Calculated properties

Sb2S2Te (R-3m), -1.5% biaxial strain in the (0001) plane by PET-OMAD-S+D3(BJ) (machine-learned potential) => elastic strain energy 2.055 meV/atom, mean biaxial stress (tension positive) -0.908 GPa
K2LiAlH6 (Fm-3m), at 1.5 GPa by DFT-PBEsol => static relative permittivity 8.1
AuPbBi (P3m1) by DFT-HSE06 (remark: doubtful: it relaxed to a cell whose proportions differ from the given one's by over 8%) => B0 30 GPa
PtCuAl₂ (Cmme) by PET-MAD-S 1.6 (machine-learned potential) (remark: without LO-TO splitting) => highest optical phonon frequency at Γ 406 1/cm
ordered In₀.₆Ga₀.₄N (R3m) by DFT-PBEsol => shear modulus (VRH average) 64.35 GPa, Young's modulus E in the Hill approximation 168.8 GPa, second-order elastic constant C11 248.0 GPa, second-order elastic constant C12 100.0 GPa, second-order elastic constant C13 87.58 GPa, second-order elastic constant C33 301.5 GPa
BeHg₃S₄ (I4̄2m) by DFT-HSE06 => theoretical band gap 1.41 eV
LiAg₃ (Pm3̄m), same cell size and shape as PtAg₃ by DFT-r2SCAN => lowest optical phonon frequency at Γ (imaginary shown as negative) 103.4 1/cm
CrAlF6 (R-3) by mBJ => largest local spin magnetic moment μ_spin 2.754 μB
KNa₄CuO₂Se (P4/mmm), uniaxial strain ∥ [001]: +3% by r²SCAN+rVV10 => volume 20.8 Å³/atom
half-Heusler TaPtGa by DFT-PBEsol (remark: doubtful) => static relative permittivity 25.8
ordered Cd₀.₂₅Zn₀.₇₅Se₀.₇₅Te₀.₂₅ (Cm), uniaxial strain ∥ [001]: +3% by MACE-MPA-0 (machine-learned potential) => lowest optical phonon frequency at Γ (imaginary shown as negative) 31.28 1/cm
BaNiLiGa (R3m) by PET-OMat-S (machine-learned potential) => lowest optical phonon frequency at Γ (imaginary shown as negative) 46.78 1/cm
Ti₃Au (Cmcm) by DFT-HSE06 => theoretical band gap 0.00 eV [expt.: Ti3Au (A15, Pm-3n): band gap 0 eV (a metal, no gap)]
SrCrF₆ (P312) by PBEsol+U => volume 15.5 Å³/atom [expt.: SrCrF6 (R-3m): volume 12.52 Å³/atom (diffraction)]
Sc₃InO (Pm3̄m) by LAK => volume 18.3 Å³/atom
antimony telluride iodide (P3m1) by rVV10 => maximum zone-centre vibrational frequency of the computational cell 166.9 1/cm
BaSn₃O₄ (P6̄2c) by DFT-HSE06 => volume 19.5 Å³/atom
Ru3Cu2Ag (P3m1) by WC => magnetic moment 0.07 μB/atom
wurtzite magnesium telluride (P6₃mc) by DD-RSH-CAM => theoretical direct gap Eg,dir 3.649 eV [expt.: band gap 3.49 eV (β, wurtzite, direct)]
Hf₂TiS₆ (P3̄m1), (0001) in-plane biaxial strain of -1% by MACE-MPA-0+D3(BJ) (machine-learned potential) => elastic strain energy 2.361 meV/atom, mean biaxial stress (tension positive) -1.874 GPa
K₃In₂I₅ (C2/m) by PET-MAD-S 1.6 (machine-learned potential) => shear modulus (VRH average) 5.83 GPa, Young's modulus E in the Hill approximation 15.13 GPa, ν_VRH 0.297, polycrystalline longitudinal elastic wave velocity vl 2.325 km/s, aggregate shear-wave velocity VS 1.250 km/s, Debye temperature from elastic constants 118.0 K
ordered Pd₂Si₀.₅Ge₀.₅ (Imma) by MACE-MPA-0 (machine-learned potential) => lowest optical phonon frequency at Γ (imaginary shown as negative) -25.44 1/cm
InAlP2 (I-42d) by DFT (LDA) (remark: without LO-TO splitting) => highest optical phonon frequency at Γ 446 1/cm
In₂Te (C2/m), (001) in-plane biaxial strain of -1.5% by DFT-r2SCAN => volume 30.0 Å³/atom